Computed values

* alpha-BeCl2 (space group Ibam): HSE06@PBE computed widest gap near the Fermi level 7.858 eV, computed gap between filled and empty levels 7.858 eV
* In2GaAlP4 (space group R3m), neutral Ga_Al defect, 32-site supercell: DFT (PBEsol) computed widest gap near the Fermi level 0.797 eV, computed gap between filled and empty levels 0.797 eV; vs experiment: undoped Al0.25Ga0.25In0.5P (alloy, F-43m): band gap 2.25 eV (disordered alloy, at direct-indirect crossover composition)
* ordered PbSe0.5Te0.5 (space group P-1): HSE06 hybrid DFT computed widest gap near the Fermi level 0.900 eV, computed gap between filled and empty levels 0.900 eV; vs experiment: PbSe0.5Te0.5 (alloy, Fm-3m): band gap 0.3 eV (300 K, optical gap)
* InAlO3 (space group R3m), Ge_In defect, dopant: Ge, 14.3%: SCAN computed widest gap near the Fermi level 2.591 eV, computed gap between filled and empty levels 0.000 eV
* Mg3CdZn2O6 (space group P3m1), Ni substituting for Zn (site 1 of 2), 1 in 6: HSE06 hybrid DFT (remark: doubtful) computed widest gap near the Fermi level 1.128 eV
* ordered Sn0.25Si0.25Ge0.5 (space group P-4m2): r2SCAN meta-GGA computed widest gap near the Fermi level 0.283 eV, computed gap between filled and empty levels 0.283 eV
* ordered Ge1.5Si1.5N4 (space group Cc): HSEsol computed widest gap near the Fermi level 4.598 eV, computed gap between filled and empty levels 4.598 eV
* In3Ga2P2As3 (space group R3m): r²SCAN+D3(BJ) computed widest gap near the Fermi level 0.289 eV, computed gap between filled and empty levels 0.289 eV
* MgZn2O3 (space group P3m1): B3LYP computed widest gap near the Fermi level 3.303 eV, computed gap between filled and empty levels 3.303 eV; vs experiment: MgZn2O3 (alloy, P63mc): band gap 3.99 eV (film, optical transmission)
* Ruddlesden–Popper Sr3Ti2O7: DFT (PBE) computed widest gap near the Fermi level 1.878 eV, computed gap between filled and empty levels 1.878 eV; vs experiment: band gap 3.44 eV (powder, 295 K, diffuse reflectance)
* Sn2GeSiO8 (space group Cmm2): PBE0 computed widest gap near the Fermi level 3.698 eV, computed gap between filled and empty levels 3.698 eV
* Li2ZrTeO6 (space group R3), vanadium-on-tellurium substitution, 1 out of 4: HSE06 hybrid DFT computed widest gap near the Fermi level 3.106 eV, computed gap between filled and empty levels 0.667 eV, net spin moment of the cell 1 μB, largest spin moment on one atom 0.272 μB; vs experiment: undoped Li2ZrTeO6 (R3): band gap 4.06 eV
* rutile-type zirconia, neutral V_O defect, 24-site supercell: HSE06@PBE computed widest gap near the Fermi level 3.553 eV, computed gap between filled and empty levels 1.575 eV; vs experiment: undoped ZrO2 (phase not stated): band gap 5.8 eV (indirect)
* Al2B3N5 (space group R3m), neutral V_Al defect (site 1 of 2), 40-site supercell: DFT-LDA (remark: doubtful: the moment doesn't fit the electron count, so bands are partly filled on this k-mesh) computed widest gap near the Fermi level 2.454 eV, computed gap between filled and empty levels 0.000 eV
* zirconium silicate (space group F-43m): DFT (PBEsol) computed widest gap near the Fermi level 5.018 eV, computed gap between filled and empty levels 5.018 eV; vs experiment: ZrSiO4 (body-centred tetragonal, I41/amd): band gap 6.5 eV (approximate)
* ordered Ge0.5Si0.5O2 (space group Cmmm), Bi_Ge defect, 1 out of 4: DFT (PBEsol) (remark: doubtful) computed widest gap near the Fermi level 0.889 eV
* spinel cadmium indate (space group Fd-3m), neutral H_i defect, 28-site supercell: PW91 computed widest gap near the Fermi level 0.714 eV, computed gap between filled and empty levels 0.000 eV
* aluminum nitride: HSE06@PBE computed widest gap near the Fermi level 5.540 eV, computed gap between filled and empty levels 5.540 eV; vs experiment: band gap 6.2 eV (wurtzite, 300 K, direct)
* FeSi-type ruthenium monosilicide: optB86b-vdW computed widest gap near the Fermi level 0.238 eV, computed gap between filled and empty levels 0.238 eV; vs experiment: band gap 0.31 eV (activated resistivity)
* SnSi3Ge4 (space group Pmm2), neutral Sn-on-Ge antisite (next to 2 Si and 2 Sn), 32-atom cell: HSE06@PBE computed widest gap near the Fermi level 0.629 eV, computed gap between filled and empty levels 0.629 eV
* GaAl3P3As (space group Cm), Si substituting for Ga, under -1% of biaxial strain in the (001) plane (on the ordered crystal's own axes), 1 in 4: r2SCAN meta-GGA computed widest gap near the Fermi level 1.662 eV, computed gap between filled and empty levels 0.000 eV
* KNa4Cl5 (space group Immm): PBE0 computed widest gap near the Fermi level 7.159 eV, computed gap between filled and empty levels 7.159 eV
* Mg2Hg2SeTe3 (space group Pmm2), Sb_Te defect (site 2 of 2), dopant: Sb, 16.7%: HSE06 hybrid DFT computed widest gap near the Fermi level 0.536 eV, computed gap between filled and empty levels 0.000 eV
* tin disulfide, 2D form: HSE06@PBE computed widest gap near the Fermi level 2.418 eV, computed gap between filled and empty levels 2.418 eV